DFT results

Formula; Symmetry; System; Theory; Remark; Result; experiment
Ca2N; -; (11-20) thin film, thickness: approx. 9 Å; r2SCAN; -; density of states within about 0.2 eV of the Fermi level 0.293 states/eV per atom; -
CaMg3H8; Immm; Au_Mg center (site 1 of 2), substitution level 1/6; r2SCAN; -; "lattice constant a 6.207 Å; lattice constant b 6.464 Å; lattice constant c 6.915 Å; mean distance from the doped site to its 6 nearest neighbours 1.914 Å; change in volume per atom 2.244 %"; -
BaLaGaO4; P212121; -; PBE; -; "lattice constant a 5.964 Å; lattice constant b 7.346 Å; lattice constant c 10.09 Å"; a = 5.912, b = 7.271, c = 10.044 Å (diffraction, on the paper's own axes)
Mg2ZnO3; P-6m2; Cu_Mg center (site 2 of 3), 8.33% Cu doping; r2SCAN; -; "lattice constant a 3.486 Å; lattice constant c 12.64 Å; mean distance from the doped site to its 5 nearest neighbours 2.058 Å; change in volume per atom 0.017 %"; -
hexagonal Ni3Sn; -; (0001) facet, t_film = 6.3 Å; PBEsol; -; "mean distance to the nearest neighbour 2.525 Å; distance between the film's outermost nuclei 4.502 Å; shortest distance between two atoms 2.499 Å"; -
CdAl2HfO6; P-3m1; (11-20) facet, t_film = 6.8 Å; PBE; -; "mean distance to the nearest neighbour 1.881 Å; distance between the film's outermost nuclei 5.525 Å; shortest distance between two atoms 1.722 Å"; -
Ge2SSe; P21/m; sheet, 1 layer; PBEsol; -; electron affinity 3.4 eV; -
ordered InP0.5As0.5; I-42d; -; PBEsol; -; "lattice constant a 5.984 Å; lattice constant c 11.96 Å"; -
tetragonal TlInTe2; I4/mcm; -; PBE; -; formation energy -0.4 eV per atom; -
Ir2Zn11; I-43m; -; LAK; doubtful: it includes the strain energy of another functional's geometry; formation energy -0.2 eV per atom; -
ZnCd3Te2Se2; Cmm2; -; r2SCAN+D3(BJ); -; volume 30 Å³ per atom; -
CdHgSTe; R3m; (11-20) facet, t_film = 8.7 Å; PBEsol; -; ionization potential 5.4 eV; -